rock-salt KI
functional: MACE-MPA-0 (machine-learned potential)
volume: 46.1 Å³ per atom
measured: volume 43.78 Å³/atom (diffraction)

rhombohedral C4 Nb1 Ta2 Ti1 (R3m), under biaxial strain of +1% in the (0001) plane
functional: PET-MAD-S 1.6 (machine-learned potential)
volume: 11.0 Å³ per atom

wurtzite GaSb (P63mc)
functional: PBEsol
lowest optical phonon at the zone centre (negative if imaginary): 35.37 cm⁻¹

MnCoSn2 (P2/m)
functional: r²SCAN
remark: doubtful: it includes the strain energy of another functional's geometry
formation energy: -0.02 eV per atom

rhombohedral Ga1 In1 O6 Sc2 (R3), -2.25% [11-20] uniaxial strain
functional: HSE06
calculated smallest direct gap: 4.887 eV

trigonal Al3 As1 Sb2 (P3m1)
functional: PBEsol
lattice constant a: 4.248 Å
lattice constant c: 10.42 Å
density: 4.073 g/cm³
mean distance to the nearest neighbour: 2.564 Å
shortest distance from Sb to its first shell of neighbours: 2.631 Å
longest distance from Sb to its first shell of neighbours: 2.666 Å

defect chalcopyrite CdIn2Te4
functional: LDA
calculated band gap: 0.74 eV
measured: band gap 1.15 eV (293 K, indirect, unpolarized, optical absorption)

S3 Sb2, two-dimensional structure
functional: PBE
mean in-plane Young's modulus of the sheet: 72.08 N/m

tetragonal Se1 Te1 Zn2 (P-4m2), +2% [110] uniaxial strain, lateral dimensions fixed
functional: PBE
remark: without LO-TO splitting
highest zone-center phonon: 178 cm⁻¹

rhombohedral Cu1 Mg4 O5 (R-3m)
functional: PBE
formation energy: -2.18 eV per atom

MnFeBr4, sheet
functional: r²SCAN
work function: 5.16 eV

tetragonal Cs1 Ir1 La1 O4 (I4mm), cell parameters taken from RbLaIrO4
functional: BLYP
density of states within about 0.2 eV of the Fermi level: 0.597 states/eV per atom

trigonal Ga2 In1 P3 (P3m1)
functional: PBEsol
hole mass (harmonic mean over directions): 0.195 m_e

CoIn2Ni (P4/mmm)
functional: PBE
density: 9.254 g/cm³
mean distance to the nearest neighbour: 2.725 Å
lattice constant a: 4.432 Å
lattice constant c: 3.172 Å
mean distance from the In site to its 12 nearest neighbours: 2.861 Å

tetragonal Ga1 O6 Sr2 Ta1 (I4/m)
functional: SevenNet-l3i5+D3(BJ) (machine-learned potential)
formation energy: -2.86 eV per atom

hexagonal Cs2 F9 K1 Mn2 (P63/mmc)
functional: PBE+U
lattice constant a: 6.235 Å
lattice constant c: 15.59 Å

rhombohedral Ba1 F2 I2 Sr1 (R-3m)
functional: PET-MAD-S 1.6 (machine-learned potential)
shear modulus (Hill average): 5.71 GPa
Young's modulus (Hill average): 15.27 GPa
elastic constant C11: 41.62 GPa
elastic constant C12: 16.14 GPa
elastic constant C13: 5.90 GPa
elastic constant C33: 17.95 GPa

GaBP2 (R3m)
functional: HSE06@PBE
calculated smallest direct gap: 1.989 eV

Ta2VNb3C6 (C2/m), +0.75% biaxial strain in the (100) plane
functional: PET-OMAD-S (machine-learned potential)
energy relative to the unstrained cell: 2.282 meV/atom
mean in-plane stress, positive in tension: 4.562 GPa

CrCo2Al (Fm-3m)
functional: PBEsol
magnetic moment: 0.75 μB per atom
measured: saturation moment per atom 0.325 μB (low temperature compared to Tc, SQUID magnetometry)

chalcopyrite CdSiAs2 (I-42d), ε_biax = +4.5% in the (001) plane, all other strains zero
functional: PBE+D3(BJ)
calculated band gap: 0.00 eV
measured: unstrained CdSiAs2 (chalcopyrite, I-42d): band gap 1.55 eV

orthorhombic Br2 H1 Na1 Zn1 (Pmmm), 15 GPa
functional: PBEsol
lattice constant a: 3.272 Å
lattice constant b: 3.414 Å
lattice constant c: 6.899 Å
density: 5.370 g/cm³
mean distance to the nearest neighbour: 2.235 Å
shortest distance from Na to its first shell of neighbours: 2.847 Å

rhombohedral Li2 Nb1 O6 Ta1 (R3), under biaxial strain of +0.8% in the (0001) plane
functional: PBEsol
calculated smallest direct gap: 3.531 eV

orthorhombic Nb1 Sb1 Te4 (Cmmm)
functional: PBEsol
density of states within about 0.2 eV of the Fermi level: 0.467 states/eV per atom

S1 Se1 W1, two-dimensional structure, both in-plane lattice constants changed by -1.6%
functional: r²SCAN
remark: doubtful
ionization energy: 5.92 eV

TaPtSe4 (P2/m)
functional: optB88-vdW
remark: doubtful: it includes the strain energy of another functional's geometry
formation energy: -0.47 eV per atom

AsScSeTe2 (R3m)
functional: LDA
lowest optical phonon at the zone centre (negative if imaginary): 51.33 cm⁻¹

monoclinic Ag1 F6 Na5 (P2/m), +0.8% [100] uniaxial strain
functional: LDA
electron effective mass: 0.68 electron masses

tetragonal Bi1 La2 (I4/mmm), under biaxial strain of +2.25% in the (001) plane
functional: PBEsol
volume: 33.7 Å³ per atom

monoclinic Mo1 Nb1 Si6 Ti1 (P2)
functional: r²SCAN
calculated band gap: 0.00 eV

L21 NbFe2Al
functional: MACE-MPA-0 (machine-learned potential)
shear modulus (Hill average): 127.9 GPa
Young's modulus (Hill average): 324.1 GPa
elastic constant C11: 373.6 GPa
elastic constant C12: 160.1 GPa
elastic constant C44: 144.4 GPa
Poisson's ratio (Hill average): 0.267

monoclinic Co1 Fe4 Ni1 Pt2 (Cm), under biaxial strain of -0.75% in the (001) plane
functional: PET-OMat-S (machine-learned potential)
energy relative to the unstrained cell: 1.045 meV/atom
mean in-plane stress, positive in tension: -1.795 GPa